When Cu2ZnSnS4 (I-4) (-2.4% biaxial strain in the (001) plane) is calculated with r2SCAN, the volume is 19.4 Å³/atom. In experiments on unstrained Cu2ZnSnS4 (I-4), the volume is 20.02 Å³/atom (293 K, diffraction).

When Mg2ZnCdSn2O8 (Imm2) is calculated with PBEsol, the elastic Debye temperature is 455.6 K.

When Sn2S2SeTe (P3m1) is calculated with r2SCAN+D3(BJ), the formation energy is -0.39 eV/atom.

When Rb2AuI (R3m) is calculated with PET-OMat-S (machine-learned potential), the volume is 49.0 Å³/atom.

We ran HSE06 on Ba2RuAlO6 (Fm-3m) (+4.5% [110]/[001] shear strain) (remark: not the ground state) and found that its lowest optical phonon at the zone centre (negative if imaginary) is 132.0 cm⁻¹.

We ran PBEsol+DMFT on Ca4Mn4Sn3Ge (I4mm) (remark: not the ground state) and found that its largest lasting moment of a d shell in the paramagnet is 3.362 μB and its largest instantaneous moment of a d shell is 3.533 μB.

We ran r2SCAN on Pb3Hg2ZnS6 (P3m1) and found that its volume is 28.9 Å³/atom.

When V2MoRu (P4/mmm) is calculated with MACE-MPA-0 (machine-learned potential), the formation energy is -0.25 eV/atom.

We ran PBEsol on TiRhCuSi2 (I-4m2) and found that its bulk modulus is 179 GPa.

We ran PBEsol on Ag4S3O3 (P1) (biaxial ε∥ = +2%, (100) plane) (remark: without LO-TO splitting) and found that its highest zone-center phonon is 510 cm-1.

When NbTi2InB (P4/mmm) (cell parameters taken from HfTi2InB) is calculated with PBEsol, the resistivity at 300 K is 82.4 μΩ cm.

We ran r2SCAN on aluminium antimonate (I-4) and found that its density is 3.090 g/cm³, its mean distance to the nearest neighbour is 1.768 Å, its lattice constant a is 5.379 Å and its lattice constant c is 7.904 Å.

When BaAg2HfSeS3 (P1) is calculated with rev-vdW-DF2, the volume is 25.6 Å³/atom.

When fluorite-type cobalt disilicide (Fm-3m) (biaxial ε∥ = +2%, (001) plane) is calculated with LDA, the calculated band gap is 0.00 eV.

We ran PBEsol on LaCu2Zn3 (P6/mmm) and found that its resistivity at 300 K is 17.5 μΩ cm.

When HfZr3Se6Te2 (P3m1) is calculated with rev-vdW-DF2, the density of states within about 0.4 eV of the Fermi level is 0.240 states/eV per atom.

When TaInF6 (Fm-3m) is calculated with PBEsol, the lowest optical phonon at the zone centre (negative if imaginary) is -29.67 cm⁻¹, the mean electronic relative permittivity is 2.128, the long-wavelength refractive index (mean over directions) is 1.459 and the birefringence (extraordinary less ordinary index) is 0.000.

We ran r2SCAN on Zr3Sc3Ru2Au4 (I4/mmm) and found that its lowest optical phonon at the zone centre (negative if imaginary) is 43.62 cm⁻¹.

We ran r2SCAN on thorium(IV) oxide (Fm-3m) (at a pressure of 12 GPa) and found that its lowest optical phonon at the zone centre (negative if imaginary) is 316.9 cm⁻¹, its mean lattice thermal conductivity at 300 K is 31.50 W/(m K) and its mean lattice thermal conductivity at 300 K with a single isotope of each element is 31.53 W/(m K). When ThO2 (Fm-3m) at ambient pressure is measured, the thermal conductivity is 10 W/(m K).

When BaSbBiO6 (P312) is calculated with MS-PBEl, the volume is 17.2 Å³/atom.

We ran r2SCAN+SOC on La3YBi4 (Cmmm) (+2.25% shear strain between [100] and [001]) and found that its density of states within about 0.2 eV of the Fermi level is 0.139 states/eV per atom, its energy relative to the unstrained cell is 3.004 meV/atom and its shear stress is 1.210 GPa.

We ran PBEsol on inverse perovskite Ba3PbO and found that its calculated band gap is 0.00 eV.

When InAl4N2As3 (I-4m2) is calculated with WC, the density of states within about 0.2 eV of the Fermi level is 0.120 states/eV per atom.

We ran PET-OMat-S+D3(BJ) (machine-learned potential) on Bi2Cl2I3Br (P1) and found that its lowest optical phonon at the zone centre (negative if imaginary) is 30.47 cm⁻¹.